Calculations on GdIr2Si2 (space group I4/mmm) (+2% equibiaxial strain in (001)) with PET-OMat-S (machine-learned potential) yield a volume of 17.3 A^3/atom.
Calculations on SnSi3 (space group Cm) with GGA-PBEsol yield a volume of 23.2 A^3/atom.
Calculations on GaGeS (space group C2/m) with rVV10 yield a volume of 23.3 A^3/atom.
With GGA-PBEsol, we obtain for Heusler MnRh2Si a volume of 12.9 A^3/atom.
Calculations on Rh2Co3Ni (space group C2/m) with GGA-PBEsol yield a volume of 11.6 A^3/atom.
Calculations on Sr2MgZr3N6 (space group C2/m) with GGA-PBEsol yield a volume of 13.5 A^3/atom.
Calculations on NiPt (space group R-3m) (+2.25% equibiaxial strain in (10-10)) with r²SCAN yield a volume of 13.7 A^3/atom.
Calculations on CaPdRhP2 (space group I-4m2) with PET-OMat-S (machine-learned potential) yield a volume of 16.4 A^3/atom.
Calculations on Co3CuN (space group Pm-3m) with LAK yield a volume of 11.0 A^3/atom.
With optB86b-vdW, we obtain for Rb2CaThSe4 (space group P2/m) a volume of 32.0 A^3/atom.
With HSE, we obtain for FrTlIBr (space group P2/m) a volume of 49.5 A^3/atom.
Calculations on Zr2Ti2PbSb (space group I4mm) with PET-OMAD-S (machine-learned potential) yield a volume of 20.5 A^3/atom.
Calculations on Co2NiSn3 (space group C2/m) with GGA-PBEsol yield a volume of 15.8 A^3/atom.
With MACE-MPA-0 (machine-learned potential), we obtain for Lu2Pb2O7 (space group Fd-3m) a volume of 13.5 A^3/atom.
With EAM (force field), we obtain for TaAl (space group P-6m2) (remark: doubtful: it relaxed to a cell whose proportions differ from the given one's by over 8%) a volume of 17.6 A^3/atom.
Calculations on C (space group Fd-3m) (+1.2% uniaxial strain along [111]) with LDA yield a volume of 5.5 A^3/atom. Measurements on unstrained C (Fd-3m) find a volume of 5.67 Å³/atom (293 K, diffraction).
Calculations on Zr2InAs (space group Cm) with LDA yield a volume of 21.3 A^3/atom.
Calculations on silicon(IV) oxide (space group P6322) with SevenNet-l3i5 (machine-learned potential) yield a volume of 16.3 A^3/atom. In the lab, SiO2 (P3121) shows a volume of 12.56 Å³/atom (diffraction).
With rev-vdW-DF2, we obtain for PbSi7 (space group Cmm2) a volume of 23.8 A^3/atom.
With HSE06+D3, we obtain for GaBNAs (space group P-6m2) (-1% equibiaxial strain in (0001)) a volume of 16.4 A^3/atom.
With optPBE-vdW, we obtain for Sc2S3 (space group P-3m1) a volume of 22.1 A^3/atom.
Calculations on MnCdTe2 (space group P-4m2) with PET-OMat-S (machine-learned potential) yield a volume of 34.0 A^3/atom.
Calculations on Ca2MgTe3 (space group P-3m1) with PET-OMAD-S (machine-learned potential) yield a volume of 29.2 A^3/atom.
With PET-OMAD-S (machine-learned potential), we obtain for HgZn4SeTe4 (space group Cm) (+1.5% biaxial strain in the (001) plane) a volume of 28.3 A^3/atom.
With PET-OMat-S (machine-learned potential), we obtain for LiBaAs (space group P-6m2) a volume of 27.6 A^3/atom.
Calculations on FeCu4S4 (space group I-42m) with r²SCAN yield a volume of 16.6 A^3/atom.
Calculations on BeCu2SnSeS3 (space group P1) (pressurized to 20 GPa) with r²SCAN yield a volume of 16.1 A^3/atom.
With PET-MAD-S 1.6 (machine-learned potential), we obtain for LiCu3TiTe4 (space group P-43m) (+3% equibiaxial strain in (111)) a volume of 25.9 A^3/atom.
Calculations on AlInSi2S6 (space group Cm) (uniaxial strain ε = +2.4% along [100]) with HSE06+D3(BJ) yield a volume of 20.2 A^3/atom.
With r²SCAN, we obtain for ZnNi2Cu3 (space group P6/mmm) a volume of 12.5 A^3/atom.
With GFN1-xTB (tight binding), we obtain for zinc gallium oxide spinel (pressurized to 3 GPa) a volume of 11.3 A^3/atom.
Calculations on CaAg4Sb2 (space group R-3m) with mBEEF yield a volume of 22.5 A^3/atom.